Crystal; Space group; System; lab value; Method; Remark; Result
xenotime ErPO4; -; -; volume 11.73 Å³/atom (diffraction); optB88-vdW; -; V/N 11.8 A^3/atom
monoclinic TiS3; P2_1/m; -; -; r2SCAN+D3; -; ΔH_f -1.15 eV per atom
tetragonal RbH2PO4; I-42d; -; a = 7.586, c = 7.254 Å (paraelectric tetragonal, 150 K, 5 K above Curie temperature, neutron diffraction); revPBE+D3; -; "lattice parameter a 7.580 Å; unit cell dimension c 7.362 Å"
K2CuIn3Se6; C2/c; on the r2SCAN+rVV10 structure; -; CAM-B3LYP; -; calculated lowest direct bandgap 4.38 eV
hexagonal YAlO3; -; -; -; r2SCAN+rVV10; -; cohesive energy per atom 6.91 eV per atom
monoclinic Pb2VO2(SeO3)2Cl; P2_1; -; volume 15.75 Å³/atom (293 K, diffraction); PBE+D3; D3 may have made this false; V/N 16.0 A^3/atom
monoclinic LaVO4; P2_1/c; -; -; PBEsol, harmonic, on the crystal relaxed again in that; -; maximum Gamma-point phonon wavenumber with the LO-TO correction 928 cm^-1
PbAlO(BO3); Pnma; -; -; PBE0; -; calculated lowest direct bandgap 4.98 eV